Computed values

| compound | symmetry | case | theory | calculated band gap [eV] | expt. |
|---|---|---|---|---|---|
| triclinic LiGeBO3 | P-1, #2 | - | DFT-HSE06 | 3.81 | - |
| tetragonal VTa2O6 | P42/mnm, #136 | - | DFT-HSE06 | 1.62 | - |
| rock-salt LaN | Fm-3m | - | DFT-r2SCAN | 0.21 | - |
| tetragonal Cr3O4 (trichromium tetroxide) | I41/amd, #141 | - | DFT-r2SCAN | 0.84 | - |
| monoclinic ordered In0.75Ga0.25S | Cm, #8 | - | DD-r2SCANH with spin-orbit coupling | 2.38 | - |
| VBr2Cl | Fddd | - | r2SCAN+U+rVV10 | 1.29 | - |
| tetragonal ThBe2F8 | I-4, #82 | - | PBE0 | 10.27 | - |
| rhombohedral MgLa2Ag2Te5 | R3m, #160 | - | r2SCAN+rVV10 | 1.39 | - |
| cubic FeTlRb2F6 | Fm-3m, #225 | - | r2SCAN+U | 2.73 | - |
| tetragonal MnLiF4 | I41md, #109 | - | DFT-HSE06 | 3.90 | - |
| orthorhombic ordered InI0.5Br0.5 | Amm2, #38 | - | r2SCAN+rVV10 | 1.05 | - |
| tetragonal AlMnLa2O6 | I4/mmm, #139 | - | DFT-HSE06 | 2.99 | - |
| orthorhombic Cs2O (cesium monoxide) | Pbcn, #60 | - | DFT-HSE06 | 2.62 | Cs2O (R-3m): band gap 2.0 eV (n-type) |
| RhPd | P63/mmc | no spin | DFT-r2SCAN | 0.00 | - |
| monoclinic ScSiBO5 | C2/c, #15 | - | DFT-HSE06 | 6.08 | - |
| CdCl2 | P-3m1 | - | HSEsol | 5.06 | CdCl2 (R-3m): band gap 6.4 eV (single crystal, near-normal-incidence reflectance) |